First-principles data

- RbAgSe (P4/nmm): SG4 mean atomic volume 27 Å3/atom
- rhombohedral Al<sub>4</sub>Sb<sub>3</sub>As (R-3m): GGA-PBEsol mean atomic volume 22 Å3/atom
- Ti2CdC (P63/mmc): rSCAN mean atomic volume 15 Å3/atom
- orthorhombic MgCuTe<sub>2</sub> (Amm2): LDA mean atomic volume 23 Å3/atom
- monoclinic La<sub>2</sub>HfZrN<sub>2</sub>O<sub>4</sub> (C2): GGA-PBEsol mean atomic volume 14 Å3/atom
- Cd2Sn2As2BiSb (C2): PET-MAD-S 1.6 (machine-learned potential) mean atomic volume 32 Å3/atom
- wurtzite ZnTe (P63mc), +0.75% uniaxial strain along [11-20]: LDA mean atomic volume 27 Å3/atom [experimental value: unstrained ZnTe (P63mc): volume = 27.59 Å³/atom (diffraction)]
- cassiterite (SnO<sub>2</sub>), +1.5% biaxial strain in the (100) plane: GGA-PBEsol mean atomic volume 12 Å3/atom [experimental value: unstrained SnO2 (P42/mnm): volume = 11.91 Å³/atom (diffraction)]
- trigonal GaAl<sub>5</sub>N<sub>3</sub>P<sub>3</sub> (P3m1): GGA-PBEsol mean atomic volume 15 Å3/atom
- cubic Ba<sub>2</sub>IrO<sub>6</sub> (Fm-3m): r²SCAN mean atomic volume 15 Å3/atom
- tetragonal LiHg<sub>2</sub>BSe<sub>4</sub> (I-4), +1.5% biaxial strain in the (001) plane: PBE0 mean atomic volume 23 Å3/atom
- rhombohedral Ga<sub>2</sub>AlB<sub>2</sub>P<sub>5</sub> (R3m): r2SCAN0+SOC mean atomic volume 17 Å3/atom